Task: estimate the MACE-MPA-0 (machine-learned potential) result for B2 NiGa (Pm$\bar{3}$m, no. 221).
Answer: bulk modulus 154 GPa

Q: What does SevenNet-l3i5 (machine-learned potential) give for ordered W$_{0.5}$Mo$_{0.5}$Al$_5$ (P312, no. 149)?
A: The bulk modulus is 130 GPa.

Task: estimate the PBE result for nickel.
Answer: bulk modulus 200 GPa
Experimentally, it has a bulk modulus of 176 GPa (fcc, polycrystal).

Q: What does MACE-MPA-0 (machine-learned potential) give for TiTaNbCo9 (P4mm)?
A: The bulk modulus is 216 GPa.

Q: What does PET-OMAD-S (machine-learned potential) give for Al$_5$Sb$_4$Bi (I$\bar{4}$m2, no. 119)?
A: The bulk modulus is 50 GPa.

Task: estimate the PBEsol result for CaCl2-type calcium bromide.
Answer: bulk modulus 21 GPa

Q: What does PBEsol give for indium niobate (I$\bar{4}$m2, no. 119)?
A: The bulk modulus is 171 GPa.
Experiment gives InNbO4 (P2/c) a bulk modulus of 179 GPa (powder, synchrotron X-ray diffraction under pressure).

Q: What does PBEsol give for CdHgS2 (P-4m2)?
A: The bulk modulus is 61 GPa.

Q: What does PET-OMat-S (machine-learned potential) give for CaScGa$_8$ (C2/m, no. 12)?
A: The bulk modulus is 57 GPa.

Task: estimate the PBE result for PbSnS2 (R-3m).
Answer: bulk modulus 51 GPa

Task: estimate the MACE-MPA-0 (machine-learned potential) result for niobium arsenide (I4$_1$md, no. 109).
Answer: bulk modulus 177 GPa
As measured, NbAs (I41md) has a bulk modulus of 179.6 GPa (tetragonal, powder, 300 K, high-pressure XRD).

Q: What does LDA give for titanium dioxide(B)?
A: The bulk modulus is 209 GPa.
In experiments on TiO2 (tetragonal), the bulk modulus is 206 GPa (polycrystal, 293 K).

Task: estimate the r2SCAN result for LaZnSbO (P4/nmm, no. 129).
Answer: bulk modulus 66 GPa

Task: estimate the RPBE result for NaAgClBr (R3m, no. 160).
Answer: bulk modulus 22 GPa

Q: What does MACE-MPA-0 (machine-learned potential) give for Sr2ScNbO6 (P4/mmm)?
A: The bulk modulus is 147 GPa.

Task: estimate the r2SCAN+D3(BJ)-ATM result for InBNP (P3m1, no. 156).
Answer: bulk modulus 140 GPa

Q: What does r2SCAN give for WZ gallium arsenide?
A: The bulk modulus is 74 GPa.
Experimentally, GaAs (cubic, F-43m) has a bulk modulus of 75 GPa.

Q: What does PET-OMat-S (machine-learned potential) give for Pb$_3$CGe$_2$ (I$\bar{4}$m2, no. 119)?
A: The bulk modulus is 47 GPa.

Task: estimate the SevenNet-l3i5 (machine-learned potential) result for HfZrCrN$_3$ (Imm2, no. 44).
Answer: bulk modulus 219 GPa

Task: estimate the PET-OMat-S (machine-learned potential) result for BiRuFe$_2$O$_6$ (R3, no. 146) (remark: not the ground state).
Answer: bulk modulus 143 GPa

Task: estimate the PET-OMat-S (machine-learned potential) result for D03 Fe$_3$Ga (lattice parameters set to Fe$_3$Al values).
Answer: bulk modulus 89 GPa

Q: What does SevenNet-l3i5 (machine-learned potential) give for KLiTa2O6 (R3)?
A: The bulk modulus is 53 GPa.

Task: estimate the PET-MAD-S 1.6 (machine-learned potential) result for CdSe (P3221).
Answer: bulk modulus 45 GPa
As measured, CdSe (wurtzite, P63mc) has a bulk modulus of 53 GPa.

Task: estimate the MACE-MPA-0 (machine-learned potential) result for Ti$_2$N$_2$O (Cmc2$_1$, no. 36).
Answer: bulk modulus 69 GPa